Calculated properties

r²SCAN+U predicts that NaFeIr₂O₈ (P2) has a largest atomic moment of 3.74 μB, a magnetisation of 0.00 T, a size of the spin polarisation at Fermi level of 0.0 % and a lead of parallel spins over the best other order of -34 meV per magnetic atom.
r²SCAN+U predicts that Fe₉Si₃O₁₆ (Pm) has a largest atomic moment of 3.89 μB, a magnetisation of 0.00 T and a lead of parallel spins over the best other order of -69 meV per magnetic atom.
DFT-r2SCAN predicts that CaPb₂OsO₆ (P2₁/c) has a largest atomic moment of 0.96 μB, a magnetisation of 0.17 T, a size of the spin polarisation at Fermi level of 100 % and a lead of parallel spins over the best other order of 31 meV per magnetic atom.
DFT-r2SCAN predicts that Ac₆CoInGa (Immm) has a largest atomic moment of 1.36 μB, a magnetisation of 0.00 T, a size of the spin polarisation at Fermi level of 0.0 % and a lead of parallel spins over the best other order of -10 meV per magnetic atom.
DFT-PBE predicts that Ce₂Fe₁₅Ga₂ (R3̄m) has a largest atomic moment of 2.31 μB, a magnetisation of 1.32 T and a size of the spin polarisation at Fermi level of 4 %.
DFT-PBE predicts that Mn3Fe2OsPt4 (P4/mmm) has a largest atomic moment of 3.65 μB, a magnetisation of 0.00 T, a size of the spin polarisation at Fermi level of 0.0 % and a lead of parallel spins over the best other order of -272 meV per magnetic atom.
DFT-r2SCAN gives TiFeNi₂ (P4/mmm) a largest atomic moment of 2.37 μB, a magnetisation of 0.46 T, a size of the spin polarisation at Fermi level of 87 % and a lead of parallel spins over the best other order of 92 meV per magnetic atom.
DFT-r2SCAN gives Ti₃FeB₅ (Cmcm) (remark: the magnetic order is undecided) a largest atomic moment of 2.63 μB, a magnetisation of 0.00 T, a size of the spin polarisation at Fermi level of 0.0 % and a lead of parallel spins over the best other order of -1 meV per magnetic atom.
r²SCAN+U gives Li₂NiMnO₄ (P2/m) a largest atomic moment of 2.63 μB, a magnetisation of 0.00 T and a lead of parallel spins over the best other order of -34 meV per magnetic atom.
r²SCAN+U predicts that KCuNiF6 (P42/mmc) has a largest atomic moment of 1.61 μB and a magnetisation of 0.00 T.
DFT-r2SCAN predicts that TlFe₂Te₂ (Cmmm) has a largest atomic moment of 3.04 μB and a magnetisation of 0.00 T.
r²SCAN+U predicts that Cr₂O₅ (C2/c) has a largest atomic moment of 1.27 μB, a magnetisation of 0.35 T, a size of the spin polarisation at Fermi level of 100 % and a lead of parallel spins over the best other order of 56.8 meV per magnetic atom.
r²SCAN+U gives Cs₂Co₂O₅ (P6₃) a largest atomic moment of 2.80 μB, a magnetisation of 0.00 T and a lead of parallel spins over the best other order of -472 meV per magnetic atom.
DFT-r2SCAN predicts that Zr4Co2In5 (P2/m) has a largest atomic moment of 1.07 μB, a magnetisation of 0.00 T, a size of the spin polarisation at Fermi level of 0.0 % and a lead of parallel spins over the best other order of -35 meV per magnetic atom.
r²SCAN+rVV10 gives Ba2Fe2O5 (C2/c) a largest atomic moment of 3.54 μB, a magnetisation of 0.00 T and a lead of parallel spins over the best other order of -365 meV per magnetic atom. In experiments on BaFeO2.5 (monoclinic vacancy-ordered perovskite, P21/c), the ordered moment is 4.2 μB (for Fe, 300 K, neutron powder diffraction).
r²SCAN+U gives KV₃O₅ (P2₁) a largest atomic moment of 1.50 μB, a magnetisation of 0.00 T and a lead of parallel spins over the best other order of -12 meV per magnetic atom.